Crystal, Space group, Case, experimental value, Method, Result
C2Cu2N2OS, Pm, -, -, DSH, calculated min. direct gap 4.617 eV
C14 Cr2Ti, -, under biaxial strain of -2% in the (0001) plane, unstrained Cr2Ti (P63/mmc): volume = 14.05 Å³/atom (diffraction), r2SCAN+rVV10, atomic volume 12.9 A^3/atom
In2OSi, I-42d, -, -, r²SCAN, DOS near EF (about ±0.2 eV) 0.086 states/eV per atom
Al4AsIn3P6, R3m, -, -, r²SCAN, atomic volume 23.0 A^3/atom
Cu3Pd8, C2/m, -, -, SevenNet-0 (machine-learned potential), heat of formation -0.06 eV/atom
MnNi7, Im-3m, in the MnFe7 lattice, -, HSE, calculated electronic band gap 0.00 eV
PbPu, Cmmm, -, -, LDA, heat of formation -0.25 eV/atom
hexagonal tungsten silicide, P6222, uniaxial [1-100] strain of +0.8%, -, GGA-PBEsol, E(ε) − E(0) 1.015 meV/atom; stress along the uniaxial loading direction (positive for tension) 3.063 GPa
CeP2Ru2, I4/mmm, -, -, PET-OMat-S (machine-learned potential), atomic volume 16.2 A^3/atom
Sb2Se2Te, R-3m, uniaxial [11-20] strain of -1%, -, HSE06+D3, calculated electronic band gap 0.81 eV
PtPdSb4, P4/mmm, -, -, r²SCAN, calculated density 9.127 g cm⁻³; mean NN distance 2.850 Å; unit-cell edge length a 4.662 Å; cell length c 6.602 Å; average distance from the Sb site to its 4 nearest neighbors 2.856 Å
Ag7Cu2, I4/mmm, -, -, EAM (force field), atomic volume 16.1 A^3/atom